Q: What does LDA give for PSi (R3m)?
A: The computed min. direct gap is 1.927 eV.
When PSi (Cmc21) is measured, the band gap is 1.71 eV.

Task: estimate the r²SCAN+rVV10 result for a 2D form of Bi$_{2}$GaSbTe$_{6}$ (Pm) (2 layers).
Answer: computed min. direct gap 0.405 eV

Q: What does rVV10 give for a 2D form of ordered Sn$_{0.5}$Ge$_{0.5}$Se (P2$_{1}$/c) (2 layers)?
A: The computed min. direct gap is 1.044 eV.

Q: What does N12-SX give for Ba$_{2}$H$_{6}$Os (Fm$\bar{3}$m)?
A: The computed min. direct gap is 3.460 eV.

Q: What does HSE06 give for the (11-20) surface of PbHfO3 (R-3) (11.0 Å film)?
A: The computed min. direct gap is 4.649 eV.
As measured, bulk PbHfO3 (perovskite, Pbam) has a band gap of 3.4 eV (optical measurement).

Q: What does sX-LDA give for Li4UO5 (I4/m)?
A: The computed min. direct gap is 3.841 eV.

Q: What does HISS+SOC give for the (010) surface of Cd3STe2 (Imm2) (13.3 Å film)?
A: The computed min. direct gap is 2.057 eV.

Q: What does HISS+SOC give for AlBiO$_{4}$ (Cmmm)?
A: The computed min. direct gap is 2.463 eV.

Task: estimate the PBEsol result for the (11-20) surface of HgZn2Se2Te (P3m1) (8.4 Å film).
Answer: computed min. direct gap 1.193 eV

Q: What does HSE06 give for a (110) film of LaPtAs (about 7 Å thick (on the ordered crystal's own axes))?
A: The computed min. direct gap is 0.495 eV.

Task: estimate the PBEsol result for the (110) surface of half-Heusler AsCdNa (13.8 Å film) (remark: doubtful: the gap is so narrow that the bands may be crossed or inverted).
Answer: computed min. direct gap 0.104 eV

Task: estimate the HSE06 result for the (100) surface of Se$_{2}$TeZn$_{3}$ (I$\bar{4}$m2) (6.1 Å film).
Answer: computed min. direct gap 2.499 eV

Task: estimate the HSE06 result for the (110) surface of CuScSrTe$_{3}$ (Cmcm) (12.1 Å film).
Answer: computed min. direct gap 1.625 eV

Task: estimate the HSE12s result for the (100) surface of CrNa$_{2}$O$_{4}$ (I$\bar{4}$2m) (11.0 Å film).
Answer: computed min. direct gap 4.608 eV

Task: estimate the HSE06 result for the (010) surface of Al$_{2}$In$_{3}$P$_{3}$Sb$_{2}$ (Cm) (6.3 Å film).
Answer: computed min. direct gap 1.184 eV

Q: What does HSE06 give for the (11$\bar{2}$0) surface of AgCl$_{6}$CsTe (P312) (10.4 Å film)?
A: The computed min. direct gap is 2.871 eV.

Q: What does r²SCAN give for a 2D form of F$_{4}$In$_{2}$Pb (I4/mmm) (2 layers)?
A: The computed min. direct gap is 2.072 eV.

Q: What does r²SCAN give for the (001) surface of Mg2GeO4 (Fddd) (10.8 Å film)?
A: The computed min. direct gap is 3.629 eV.
Experiment gives Mg2GeO4 (spinel, Fd-3m) an optical gap of 5.1 eV (film, spectroscopic ellipsometry).

Task: estimate the HISS result for the (010) surface of BaMgO$_{2}$ (Pnma) (6.9 Å film) (remark: doubtful: the cells may differ in a second way, such as a distortion that only some of them made, so their differences needn't come from the stated change).
Answer: computed min. direct gap 3.864 eV

Task: estimate the HISS+SOC result for the (100) surface of AsGaIn$_{2}$Sb$_{2}$ (I$\bar{4}$m2) (4.4 Å film).
Answer: computed min. direct gap 1.572 eV

Q: What does HSE06 give for LaSe$_{2}$ (Immm)?
A: The computed min. direct gap is 2.083 eV.

Task: estimate the MS-B86bl result for the (010) surface of Hg$_{2}$MgTe$_{3}$ (Cc) (13.7 Å film).
Answer: computed min. direct gap 0.956 eV

Q: What does HSE06 give for SrCaAg2As2 (P-3m1)?
A: The computed min. direct gap is 0.373 eV and the hole effective mass (harmonic mean over directions) is 0.064 mₑ.

Q: What does TASK give for the (10$\bar{1}$0) surface of BiGaTe$_{2}$ (R$\bar{3}$m) (7.6 Å film)?
A: The computed min. direct gap is 0.736 eV.

Task: estimate the HSE12 result for the (100) surface of NaO2Cl (C2/c) (11.6 Å film).
Answer: computed min. direct gap 5.197 eV

Q: What does optB88-vdW give for Mo$_{3}$S$_{2}$Se$_{8}$W$_{2}$ (Cm)?
A: The computed min. direct gap is 1.390 eV.

Task: estimate the HSE06 result for C$_{4}$CaO$_{4}$ (I4$_{1}$/amd).
Answer: computed min. direct gap 5.600 eV

Q: What does HISS+SOC give for the (100) surface of Bi2Se2Te (Immm) (10.6 Å film)?
A: The computed min. direct gap is 0.411 eV.
In experiments on bulk Bi2Se2Te (alloy, R-3m), the band gap is 0.25 eV (ARPES at 10-80 K).

Task: estimate the HSE06 result for the (010) surface of Al$_{4}$As$_{2}$GaP$_{3}$ (Cm) (3.9 Å film).
Answer: computed min. direct gap 2.864 eV

Task: estimate the HSE06 result for the (110) surface of rock-salt SSr (4.2 Å film).
Answer: computed min. direct gap 3.563 eV
Experimentally, bulk SSr (NaCl structure, Fm-3m) has a smallest direct gap of 4.83 eV (2 K, at X).

Q: What does HSE06 give for a 2D form of HfPtSe$_{6}$Zr (Cm) (2 layers)?
A: The computed min. direct gap is 1.286 eV.

Q: What does HSE06 give for K2PbSnAs2 (P3m1)?
A: The computed min. direct gap is 0.723 eV.